Simulation summary

tetragonal Cu1 Ni1 Pd6 Zn4 [I4/mmm, #139] was studied in SevenNet-l3i5 (machine-learned potential), where its highest Gamma-point phonon wavenumber of the calculated cell equals 202.1 cm⁻¹.
orthorhombic B4 Mn3 [Immm, #71] was studied in HSE06 (remark: doubtful), where its highest Gamma-point phonon wavenumber of the calculated cell equals 895.5 cm⁻¹.
rhombohedral calcium dichloride (CaCl₂) [R3̄m, #166] was studied in LDA, where its highest Gamma-point phonon wavenumber of the calculated cell equals 301.6 cm⁻¹.
Within r2SCAN, cubic Cd3 Mg1 Se4 [P4̄3m, #215] is found to have a highest Gamma-point phonon wavenumber of the calculated cell of 293.8 cm⁻¹.
Within PET-OMat-S (machine-learned potential), tetragonal Cs2 F4 Nb1 [I4/mmm, #139] (lattice fixed to that of Cs₂VF₄) is found to have a highest Gamma-point phonon wavenumber of the calculated cell of 540.7 cm⁻¹.
orthorhombic Ag1 Ni3 [Pmm2, #25] was studied in MACE-MPA-0 (machine-learned potential), where its highest Gamma-point phonon wavenumber of the calculated cell equals 278.6 cm⁻¹.
orthorhombic As1 Mo1 P1 [Pmn2₁, #31] was studied in r2SCAN, where its highest Gamma-point phonon wavenumber of the calculated cell equals 450.2 cm⁻¹ and its formation energy referenced to the P6̄m2 phases of MoAs₂ and MoP₂ equals 10.86 meV atom⁻¹.
Within PBEsol, rhombohedral perovskite lanthanum aluminium oxide is found to have a highest Gamma-point phonon wavenumber of the calculated cell of 752.1 cm⁻¹.
Within HSE06, monoclinic Ba1 Se2 Sr1 Te2 Ti1 [P2₁, #4] is found to have a highest Gamma-point phonon wavenumber of the calculated cell of 371.9 cm⁻¹.
Within PET-OMAD-S+D3(BJ) (machine-learned potential), orthorhombic Br3 Cl1 K4 [Imm2, #44] is found to have a highest Gamma-point phonon wavenumber of the calculated cell of 155.2 cm⁻¹ and a formation energy referenced to the P63/mmc phases of KCl and KBr of 3.020 meV atom⁻¹.
Within HSE06, wurtz-stannite MnCu₂SiS₄ is found to have a highest Gamma-point phonon wavenumber of the calculated cell of 527.4 cm⁻¹ and a max. atomic spin moment m_s of 4.468 Bohr magnetons. Experiment gives it an ordered moment of 4.1 μB (for Mn, give or take 0.1, at 2 K, by neutron diffraction, on a powder).
monoclinic F1 Te1 Y1 [C2/m, #12] was studied in r2SCAN+D3(BJ)-ATM, where its highest Gamma-point phonon wavenumber of the calculated cell equals 418.4 cm⁻¹.
Within r2SCAN, cubic Al1 In3 Sb4 [P4̄3m, #215] is found to have a highest Gamma-point phonon wavenumber of the calculated cell of 291.1 cm⁻¹ and a formation energy referenced to the F4̄3m phases of InSb and AlSb of 6.179 meV atom⁻¹.
Within GFN1-xTB (tight binding), orthorhombic Ge2 Si1 Sn1 [Pmn2₁, #31] is found to have a highest Gamma-point phonon wavenumber of the calculated cell of 360.6 cm⁻¹ and a formation energy referenced to the Pmna phases of SnGe and SiGe of 33.28 meV atom⁻¹.
orthorhombic Li2 Na1 S2 Se2 V1 [Cmm2, #35] was studied in r2SCAN, where its highest Gamma-point phonon wavenumber of the calculated cell equals 512.9 cm⁻¹ and its formation energy referenced to the Cmm2 phases of Li₃VS₂Se₂ and Na₃VS₂Se₂ equals -3.467 meV atom⁻¹.
Within HSE06, cubic Ba1 Ir1 Ni1 O6 Sr1 [F4̄3m, #216] is found to have a highest Gamma-point phonon wavenumber of the calculated cell of 788.6 cm⁻¹ and a max. atomic spin moment m_s of 1.793 Bohr magnetons.
rock salt magnesium monosulfide was studied in PBEsol, where its highest Gamma-point phonon wavenumber of the calculated cell equals 244.4 cm⁻¹.
SiGeN2O [P1] was studied in r2SCAN+D3(BJ)-ATM, where its highest Gamma-point phonon wavenumber of the calculated cell equals 967.0 cm⁻¹ and its formation energy referenced to the Cc phases of Ge₂N₂O and Si₂N₂O equals 0.041 meV atom⁻¹.
Within PET-OMat-S+D3(BJ) (machine-learned potential), orthorhombic Br2 Cl2 Cs2 I2 Sn1 [Fmmm, #69] is found to have a highest Gamma-point phonon wavenumber of the calculated cell of 261.7 cm⁻¹ and a formation energy referenced to the I4/mmm phases of Cs₂SnBr₄I₂ and Cs₂SnCl₄I₂ of 3.319 meV atom⁻¹.
AlGaS2F2 [Pm] was studied in r2SCAN+D3(BJ), where its highest Gamma-point phonon wavenumber of the calculated cell equals 822.4 cm⁻¹ and its formation energy referenced to the P3m1 phases of GaSF and AlSF equals 0.697 meV atom⁻¹.
tetragonal Ga4 Mg4 N1 P3 [I4mm, #107] was studied in PET-OMAD-S (machine-learned potential), where its highest Gamma-point phonon wavenumber of the calculated cell equals 669.6 cm⁻¹.
monoclinic Ge1 Si6 Sn1 [Cm, #8] was studied in r2SCAN, where its highest Gamma-point phonon wavenumber of the calculated cell equals 505.9 cm⁻¹ and its formation energy referenced to the C2/m phases of SnSi₃ and GeSi₃ equals -0.131 meV atom⁻¹.
Within PBEsol, monoclinic Ge1 O8 Sn2 Zn2 [C2, #5] is found to have a highest Gamma-point phonon wavenumber of the calculated cell of 675.4 cm⁻¹.
Mg4Te3Se [P63mc] was studied in r2SCAN, where its highest Gamma-point phonon wavenumber of the calculated cell equals 288.9 cm⁻¹ and its formation energy referenced to the P63mc phases of MgTe and MgSe equals 9.420 meV atom⁻¹.
Within r2SCAN, orthorhombic indium orthophosphate (InPO₄) [Cmmm, #65] is found to have a highest Gamma-point phonon wavenumber of the calculated cell of 876.7 cm⁻¹.
triclinic Au1 Cd1 Ga1 Te3 [P1, #1] was studied in MACE-MPA-0 (machine-learned potential), where its highest Gamma-point phonon wavenumber of the calculated cell equals 188.5 cm⁻¹.
Within PET-OMAD-S+D3(BJ) (machine-learned potential), orthorhombic Hg3 K3 Rb3 Se2 Te1 [Imm2, #44] is found to have a highest Gamma-point phonon wavenumber of the calculated cell of 140.0 cm⁻¹ and a formation energy referenced to the F4̄3m phases of RbKHgTe and RbKHgSe of -3.223 meV atom⁻¹.
orthorhombic K2 Se2 Zn1 [Immm, #71] was studied in PBEsol, where its highest Gamma-point phonon wavenumber of the calculated cell equals 197.3 cm⁻¹.
Within HSE06, zinc blende manganous oxide is found to have a highest Gamma-point phonon wavenumber of the calculated cell of 500.4 cm⁻¹ and a max. atomic spin moment m_s of 4.314 Bohr magnetons. Measurements on MnO (Fm-3m) find an ordered moment of 5 μB (for Mn, neutron diffraction).
Within r2SCAN, orthorhombic O8 Sn1 Ti3 [C222, #21] is found to have a highest Gamma-point phonon wavenumber of the calculated cell of 816.3 cm⁻¹ and a formation energy referenced to the I41/amd phases of TiO₂ and SnO₂ of 20.63 meV atom⁻¹.
tetragonal Al1 Na1 Te2 [I4/mcm, #140] was studied in PBEsol, where its highest Gamma-point phonon wavenumber of the calculated cell equals 334.8 cm⁻¹.
triclinic Li1 Na1 Ni2 O4 [P1̄, #2] was studied in r2SCAN, where its highest Gamma-point phonon wavenumber of the calculated cell equals 612.1 cm⁻¹, its max. atomic spin moment m_s equals 0.883 Bohr magnetons and its formation energy referenced to the P21/c phases of NaNiO₂ and LiNiO₂ equals 18.31 meV atom⁻¹.